compound & symmetry & theory & shear modulus [GPa] & E-modulus [GPa] & expt. \\
\hline
C15 TiCr2 & - & DFT-r2SCAN & 79.5 & 212 & - \\
Cs3AuPb4 & P-4m2 & r2SCAN+rVV10 & 9 & 22 & - \\
LiGeBO4 & I-4 & r2SCAN+rVV10 & 63 & 157 & - \\
tetragonal Ac2ThO4I2 & #139 & r2SCAN+rVV10 & 30 & 74 & - \\
KReO4 & I41/a & r2SCAN+rVV10 & 16 & 40 & - \\
monoclinic WRe2Ni2Os & #11 & DFT-r2SCAN & 134 & 353 & - \\
monoclinic YAu9 & #12 & DFT-r2SCAN & 19 & 53 & - \\
Zr2BS MAX phase & - & DFT-PBE & 101.5 & 246 & - \\
hexagonal GdTh2B6C3 & #191 & DFT-r2SCAN & 132 & 318 & - \\
triclinic BP3N6 & #1 & DFT-r2SCAN & 142 & 332 & - \\
orthorhombic BaIr2B2 & #70 & DFT-PBE & 67 & 176 & - \\
orthorhombic LiTlCl2 & #63 & DFT-r2SCAN & 7.9 & 21 & - \\
rhombohedral Ni3TeO6 & #146 & DFT-r2SCAN & 85 & 222 & - \\
tetragonal CeB2S & #123 & DFT-PBE & 41 & 103 & - \\
Ba3PBr3 & Cmmm & DFT-r2SCAN & 12 & 32 & - \\
α-Ga2O3 & #167 & DFT-PBE & 86.7 & 227 & Ga2O3 (R-3c): Young's modulus 283.4 GPa (film, (0001) face, nanoindentation); Ga2O3 (β, C2/m): shear modulus 88 GPa (298 K, Voigt average of measured single-crystal stiffnesses) \\